Bi1 Fe2 O6 Ti1 [R3] by PBEsol -> volume 11 A^3/atom
CuPt-ordered Ga2AsSb [R3m] by PBEsol -> volume 26 A^3/atom
CuNbO3 [R-3c], -1% uniaxial strain along [11-20] by SevenNet-l3i5 (machine-learned potential) -> volume 11 A^3/atom [experimental value: unstrained CuNbO3 (C2/m): volume = 13.54 Å³/atom (diffraction)]
ordered In$_{0.25}$Ga$_{0.25}$Al$_{0.5}$N [Pm] by r²SCAN -> volume 12 A^3/atom
Ba2SnTiO6 [P4/mmm], -0.8% biaxial strain in the (001) plane by PET-OMAD-S (machine-learned potential) -> volume 13 A^3/atom
bcc Fe, under an applied pressure of 2 GPa by PBE -> volume 11 A^3/atom [experimental value: Fe (Im-3m) at ambient pressure: volume = 11.84 Å³/atom (diffraction)]
Na2MgSe2 [Ibam] by PBEsol -> volume 25 A^3/atom
wurtzite BP by LAK -> volume 12 A^3/atom [experimental value: BP (F-43m): volume = 11.68 Å³/atom (diffraction)]
ordered Rb$_{0.5}$Li$_{0.5}$PbCl$_3$ [P4/mmm] by MACE-MPA-0 (machine-learned potential) -> volume 37 A^3/atom
Hf1 Mg1 O3 [R3c] by PBEsol -> volume 11 A^3/atom
Cu2 Ni1 [Fm$\bar{3}$m] by PBEsol -> volume 13 A^3/atom
O2 Ti1 [Fd$\bar{3}$m], +3% (001) biaxial strain by PBE+U -> volume 26 A^3/atom [experimental value: unstrained O2 Ti1 (P42/mnm): volume = 10.41 Å³/atom (diffraction)]
Mn1 O3 Sr1 [Pm$\bar{3}$m] by SevenNet-0 (machine-learned potential) (remark: not the ground state) -> volume 12 A^3/atom [experimental value: Mn1 O3 Sr1 (P63/mmc): volume = 11.64 Å³/atom (diffraction)]
Ge1 Pb1 Sn2 [P3m1] by PET-MAD-S 1.6 (machine-learned potential) -> volume 34 A^3/atom
Pd1 Th1 [Pnma] by PBEsol -> volume 24 A^3/atom [experimental value: volume = 24.25 Å³/atom (diffraction)]
Ag2 Ge1 Li1 [Fm$\bar{3}$m] by PET-OMat-S (machine-learned potential) -> volume 17 A^3/atom [experimental value: volume = 15.82 Å³/atom (diffraction)]